When AgCu2AsSe3S (Cm, No. 8) is calculated with MACE-MPA-0 (machine-learned potential), the V/N is 22.6 Å³/atom. When Ta4VC4 (I4/m, No. 87) is calculated with PET-OMat-S (machine-learned potential), the V/N is 11.9 Å³/atom. We ran LDA on Cs4ZnCdSb2H2 (Pm) and found that its V/N is 33.7 Å³/atom. We ran r2SCAN on Pb5HgSe6 (C2/m, No. 12) and found that its V/N is 28.6 Å³/atom. When TaFe4Al3 (P4/mmm, No. 123) is calculated with PET-OMat-S (machine-learned potential), the V/N is 12.5 Å³/atom. We ran PBEsol on CsCl-type ruthenium aluminide and found that its V/N is 13.2 Å³/atom. In the lab, it shows a volume of 13.39 Å³/atom (diffraction). We ran r2SCAN on IrAsTe (Pca21, No. 29) and found that its V/N is 19.9 Å³/atom. When PbCdSnS3 (P3m1, No. 156) is calculated with PET-OMat-S (machine-learned potential), the V/N is 24.2 Å³/atom. We ran r2SCAN on WTiO4 (Pmc21, No. 26) and found that its V/N is 16.4 Å³/atom. We ran rVV10 on tellurium disulfide (C2, No. 5) and found that its V/N is 26.9 Å³/atom. When EuMgBi2 (Fmmm, No. 69) is calculated with r2SCAN, the V/N is 30.8 Å³/atom. When Cs3Rb2CuBi2 (R-3m, No. 166) is calculated with PBEsol, the V/N is 42.4 Å³/atom. We ran PBEsol on scandium monoselenide (Cmcm, No. 63) and found that its V/N is 19.7 Å³/atom. Experimentally, ScSe (Fm-3m) has a volume of 20.09 Å³/atom (diffraction). We ran PBEsol on CoNiMn2 (P4/mmm, No. 123) and found that its V/N is 11.5 Å³/atom. When PtPdV6SiGe3 (Pm, No. 6) is calculated with PBEsol, the V/N is 13.6 Å³/atom. We ran PBEsol on Co2Ni3Al3 (Amm2) and found that its V/N is 11.2 Å³/atom.